Computed values

PBEsol predicts that TiNbGeSi3 [C2] (+0.5% uniaxial strain along [100]) has an atomic volume of 15 Å³ per atom.
PET-OMat-S (machine-learned potential) predicts that L12 ScIn3 (-1% biaxial strain in the (111) plane) has an atomic volume of 23 Å³ per atom. Experimentally, unstrained ScIn3 (Pm-3m) has a volume of 22.18 Å³/atom (diffraction).
WC gives CaBi2Pb [P4/mmm, tetragonal] an atomic volume of 30 Å³ per atom.
r²SCAN predicts that ordered Zr5Al0.5Ga0.5Pb3 [P-31m, trigonal] has an atomic volume of 22 Å³ per atom.
PBEsol predicts that stannic oxide [P3_221, trigonal] has an atomic volume of 16 Å³ per atom. When SnO2 (P42/mnm) is measured, the volume is 11.91 Å³/atom (diffraction).
rev-vdW-DF2 gives GeBi2Sb2Te7 [P-3m1, trigonal] (-1.2% biaxial strain in the (0001) plane) an atomic volume of 32 Å³ per atom.
PET-OMAD-S (machine-learned potential) gives phenacite-type germanium(IV) nitride an atomic volume of 12 Å³ per atom.
PET-OMAD-S (machine-learned potential) predicts that RbAlO2 [Fd-3m] (-0.8% biaxial strain in the (111) plane) has an atomic volume of 16 Å³ per atom. When unstrained RbAlO2 (Fd-3m) is measured, the volume is 15.47 Å³/atom (diffraction).
SevenNet-0 (machine-learned potential) predicts that BaPbHf2O6 [P4/mmm, tetragonal] (-0.8% biaxial strain in the (001) plane) has an atomic volume of 14 Å³ per atom.
rigid-ion Morse (force field) gives Ba2TiSnO6 [Pmm2, orthorhombic] (at 9 GPa) (remark: doubtful) an atomic volume of 13 Å³ per atom.
SevenNet-l3i5 (machine-learned potential) gives CrMnAs2 [P-3m1, trigonal] an atomic volume of 16 Å³ per atom.
PBE predicts that Ru2CoNiSi8 [P4mm, tetragonal] (at 6 GPa) has an atomic volume of 14 Å³ per atom.